DFT results

antiperovskite Yb<sub>3</sub>AlC (space group Pm-3m) was studied in DFT (PBEsol) (remark: doubtful: two programs disagree under PBEsol), where its atomic volume equals 23.7 Å^3/atom. V<sub>2</sub>MoO<sub>8</sub> (space group C2/m) (at 8 GPa) was studied in DFT (r2SCAN), where its atomic volume equals 12.0 Å^3/atom. Measurements on V2MoO8 (Cmm2) at ambient pressure find a volume of 13.18 Å³/atom (diffraction). Within DFT (LDA), W3Mo2 (space group Fmmm) (-0.75% uniaxial strain along [001]) is found to have an atomic volume of 15.3 Å^3/atom. Within MACE-MPA-0 (machine-learned potential), Ir3CuAl6 (space group P3m1) is found to have an atomic volume of 15.7 Å^3/atom. BaBiTe<sub>2</sub>F (space group C2/m) was studied in optB88-vdW, where its atomic volume equals 33.4 Å^3/atom. Within HISS, La<sub>2</sub>Pd<sub>4</sub>In<sub>3</sub>Si (space group P-4m2) is found to have an atomic volume of 21.8 Å^3/atom. Within DFT (r2SCAN), Ba2AuN (space group R3m) is found to have an atomic volume of 28.1 Å^3/atom. MnPSiO (space group Pmc2<sub>1</sub>) was studied in DFT (PBEsol), where its atomic volume equals 15.3 Å^3/atom.